First-principles data

We ran WC on ScLaCO [R3m, rhombohedral] (in the unit cell of LaLuCO) (remark: doubtful) and found that its near-Fermi-level density of states (DOS, window half-width ≈ 0.2 eV) is 0.138 states/eV per atom.
When GaIn3NAs3 [Pmm2, orthorhombic] is calculated with PBEsol, the formation enthalpy is -0.06 eV atom⁻¹.
We ran PET-OMat-S (machine-learned potential) on Ti2NbZrSi4 [Cmmm, orthorhombic] (remark: without LO-TO splitting) and found that its highest-frequency Γ mode without LO–TO splitting is 384 1/cm.
When SnCuO3 [Pca21, orthorhombic] is calculated with MACE-MPA-0 (machine-learned potential), the lowest zone-centre optic mode frequency (negative when imaginary) is 81.15 1/cm.
We ran r2SCAN on AlRh [P3m1, trigonal] and found that its near-Fermi-level density of states (DOS, window half-width ≈ 0.2 eV) is 0.652 states/eV per atom and its average band velocity magnitude at EF is 4.978 10⁵ m/s.
When VTa2C2Si [I4mm, tetragonal] is calculated with PBEsol (remark: doubtful), the ħω_p,c is 0.616 eV and the ρλ along the c-axis is 269.4 10⁻¹⁶ Ω m².
Measurements on Fe0.5Ni0.5 (alloy, Fm-3m) find an ordered moment of 2.54 μB (single crystal, for Fe, 300 K, disordered, neutron scattering). When FeNi [Pm-3m] is calculated with PBE, the near-Fermi-level density of states (DOS, window half-width ≈ 0.2 eV) is 1.536 states/eV per atom, the average band velocity magnitude at EF is 2.725 10⁵ m/s, the spin polarisation of the electronic states near the Fermi level is -77.99 % and the largest atomic spin magnetic moment is 2.730 μ_B.
We ran PET-OMat-S+D3(BJ) (machine-learned potential) on perovskite RbMnF3 [Pm-3m] (-1.5% biaxial strain in the (001) plane) and found that its energy difference ΔE with respect to the unstrained lattice is 2.815 meV per atom and its average of the two in-plane principal stresses (tension taken as positive) is -1.975 GPa.
When B2 GaNi is calculated with MACE-MPA-0 (machine-learned potential) (remark: without LO-TO splitting), the highest-frequency Γ mode without LO–TO splitting is 194 1/cm.
When OsMg4N4 [P-43m, cubic] is calculated with PBEsol, the spin polarisation of the electronic states near the Fermi level is -17.44 % and the largest atomic spin magnetic moment is 0.656 μ_B.
When NiCo3Mn [R3m, rhombohedral] (under 6 GPa) is calculated with PBEsol, the lattice parameter along the a axis is 2.417 Å, the cell length c is 29.74 Å, the crystal density is 9.613 g/cc, the average nearest-neighbor distance is 2.393 Å, the min. Co–1NN distance is 2.376 Å and the maximum distance from Co to its first-shell neighbors is 2.456 Å.
We ran revPBE on ordered Mo0.5W0.5Ru2Co [P-6m2, hexagonal] (under biaxial strain of +2% in the (0001) plane, other dimensions fixed) and found that its near-Fermi-level density of states (DOS, window half-width ≈ 0.2 eV) is 1.178 states/eV per atom, its spin polarisation of the electronic states near the Fermi level is -3.80 % and its largest atomic spin magnetic moment is 1.517 μ_B.
We ran PBE on BaCaTi2O6 [Imm2] and found that its conduction-band effective mass is 0.85 m₀.
We ran CHGNet 0.3.0+D3(BJ) (machine-learned potential) on ordered HfS0.5Se1.5 [P-3m1, trigonal] ((0001) plane strained biaxially by -2%) and found that its energy difference ΔE with respect to the unstrained lattice is 4.186 meV per atom and its average of the two in-plane principal stresses (tension taken as positive) is -1.379 GPa.
When Cd4KAs3 [R-3m, rhombohedral] is calculated with r2SCAN+D3(BJ)-ATM (remark: doubtful: it includes the strain energy of another functional's geometry), the formation enthalpy is -0.34 eV atom⁻¹.
Experiment gives unstrained InSe (P63/mmc) a highest zone-centre phonon of 227 cm⁻¹ (micro-Raman at room temperature). When beta-InSe ((0001) plane strained biaxially by +1.5%) is calculated with PBE+D3(BJ) (remark: without LO-TO splitting), the highest-frequency Γ mode without LO–TO splitting is 218 1/cm.